DFT results

Within GGA-PBEsol, MoO3 (P63) (+1.2% biaxial strain in the (10-10) plane) is found to have an ε(0) of 17.3. Experimentally, unstrained MoO3 (Pnma) has a static permittivity of 35 (298 K). TiO2-II (Pbcn) (-0.5% biaxial strain in the (001) plane) was studied in GGA-PBEsol, where its ε(0) equals 66.9. In experiments on unstrained TiO2 (tetragonal), the static permittivity is 100 (at 1 MHz). MgHfO3 (R-3) (on the lattice of CdHfO3) was studied in r²SCAN, where its ε(0) equals 25.5. Within r²SCAN+D3(BJ), CsRbLa2O4 (P-6m2) (biaxially strained by +1.5% in the (0001) plane) is found to have an ε(0) of 20.0. Within GGA-PBEsol, Ag2RbPS4 (I-42m) is found to have an ε(0) of 9.6. Within r²SCAN, CsRbAl2S4 (C2) (-1% strain applied along the [010] axis) is found to have an ε(0) of 7.6. NaLaIn2Cl6 (R3) was studied in GGA-PBEsol, where its ε(0) equals 14.2. CdSnSeO6 (P312) was studied in GGA-PBEsol (remark: doubtful), where its ε(0) equals 12.5. Within GGA-PBEsol, Sc2InGa3N6 (P-3m1) is found to have an ε(0) of 45.0. Within r²SCAN, LiNb3O8 (Cm) is found to have an ε(0) of 28.7. In experiments on LiNb3O8 (P21/c), the static permittivity is 34 (ceramic, at microwave frequency). Ba3OS2 (P-3m1) was studied in LDA, where its ε(0) equals 31.3. In2Al3P5 (Imm2) was studied in GGA-PBEsol, where its ε(0) equals 11.8. Within GGA-PBEsol, Zn2SnSiN4 (I-4) (+2% biaxial (001) strain at constant perpendicular cell length) is found to have an ε(0) of 12.1. MgCd2Te3 (Cmc2_1) was studied in GGA-PBEsol (remark: doubtful), where its ε(0) equals 9.9. Within GGA-PBEsol, La2Y2O4TeSe (Amm2) (biaxially strained by +2% in the (001) plane) is found to have an ε(0) of 35.4. Cs2SrOsO6 (Fm-3m) (on the lattice of Rb2SrOsO6) was studied in r²SCAN, where its ε(0) equals 12.2. RbHCl2 (I4/mcm) was studied in r²SCAN, where its ε(0) equals 7.7. K3GeSe3 (C2/m) (biaxially strained by -2.4% in the (010) plane) was studied in r²SCAN, where its ε(0) equals 7.9. Within r²SCAN, RbNaZnS2 (C2/c) is found to have an ε(0) of 9.4. MgCdZnS3 (R3m) (+2% axial strain along [11-20] at fixed cross-section) was studied in GGA-PBEsol, where its ε(0) equals 8.8. Within r²SCAN, RbMgH2F (P4/mmm) (+0.75% uniaxial strain along [110]) is found to have an ε(0) of 8.1. Within GGA-PBEsol, ScInN2 (R-3m) is found to have an ε(0) of 42.9. Within GGA-PBEsol, Sr2AlTaO6 (R-3) is found to have an ε(0) of 25.5. In experiments on Sr2AlTaO6 (Fm-3m), the static permittivity is 12. Within r²SCAN, Rb2Ca2AsSb (P4mm) is found to have an ε(0) of 11.4. Within SG4, Cs2K2OAt2 (I4/mmm) (remark: doubtful) is found to have an ε(0) of 7.5. MgCd4S2Se3 (Imm2) was studied in GGA-PBEsol (remark: doubtful), where its ε(0) equals 9.8. Within r²SCAN+D3(BJ)-ATM, Cs2NaGaBr6 (Fm-3m) (at the lattice parameters of Cs2NaInBr6) is found to have an ε(0) of 9.6. Within GGA-PBEsol, Na2La4Ta2S11O (P1) (external pressure of 6 GPa) (remark: doubtful) is found to have an ε(0) of 25.8. Within r²SCAN+D3(BJ), Ba2AlO3Br (P4/nmm) is found to have an ε(0) of 13.7. Within r²SCAN, Ga4P3As (P3m1) (biaxially strained by +0.5% in the (11-20) plane) is found to have an ε(0) of 11.6. Within r²SCAN, beta-CuAlO2 (remark: doubtful) is found to have an ε(0) of 9.5. Measurements on CuAlO2 (R-3m) find a static permittivity of 9.3 (single crystal, in the basal plane, infrared reflectance and fringe fit). MgAg2SiS4 (Pmn2_1) was studied in GGA-PBEsol, where its ε(0) equals 8.3.